Computed values

Task: estimate the DFT (LDA) result for zinc-blende HfC [#216].
Answer: computed min. direct gap 0.206 eV

Task: estimate the PET-OMat-S (machine-learned potential) result for intermetallic Mn3Pd [#25].
Answer: formation energy per atom 0.08 eV per atom

Task: estimate the DFT (PBEsol) result for BaSrAsCl [#123].
Answer: length of lattice vector a 4.462 Å, length of lattice vector c 6.340 Å, density ρ 4.410 g/cm³ and mean NN distance 3.155 Å

Task: estimate the DFT (PBEsol) result for vanadium chromium oxide (V3CrO8) [#65].
Answer: length of lattice vector a 6.369 Å, b-axis length 6.394 Å, length of lattice vector c 5.632 Å, density ρ 4.819 g/cm³, mean NN distance 1.887 Å and shortest Cr–neighbor distance in the first coordination shell 1.913 Å

Q: What does DFT (PBEsol) give for intermetallic Sc4Mn7Al [#164]?
A: The D(E) averaged from about 0.4 eV below to about 0.4 eV above E_F is 1.118 states/eV per atom.

Task: estimate the DFT (PBEsol) result for cadmium zinc sulfide (CdZnS2) [#156] (remark: doubtful: the k-mesh, or the interpolation on it, may be too coarse).
Answer: static ε_r 9.4

Task: estimate the r2SCAN+rVV10 result for magnesium cadmium lead oxide (MgCdPb2O4) [#107] (under biaxial strain of +1.6% in the (001) plane).
Answer: ε_⊥ (normal to the (001) plane) -1.792 %

Q: What does DFT (PBE) give for a sheet of Sn3PbS2Se2 (+1.5% biaxial strain in its plane) (remark: doubtful)?
A: The ionization energy is 4.56 eV.

Q: What does MACE-MPA-0 (machine-learned potential) give for tetragonal CsO2 (remark: without LO-TO splitting)?
A: The top zone-centre optical mode is 1176 cm⁻¹.
When CsO2 (I4/mmm) is measured, the highest zone-centre phonon is 1137 cm⁻¹ (300 K, Raman).

Task: estimate the PET-OMat-S (machine-learned potential) result for CuAu-ordered InGaSb2 (uniaxial [100] strain of -0.8%).
Answer: strain energy per atom 0.375 meV/atom and uniaxial stress σ (positive in tension) -0.449 GPa

Q: What does PET-OMat-S (machine-learned potential) give for SiGe5N8 [Pm] (-0.75% uniaxial strain along [001]) (remark: without LO-TO splitting)?
A: The top zone-centre optical mode is 914 cm⁻¹.

Task: estimate the DFT (PBEsol) result for a freestanding sheet of vanadium iron oxide (V2FeO6).
Answer: D(E) averaged from about 0.2 eV below to about 0.2 eV above E_F 0.681 states/eV per atom, spin polarisation in the vicinity of the Fermi level -48.83 % and maximum spin magnetic moment on a single atom 3.117 μB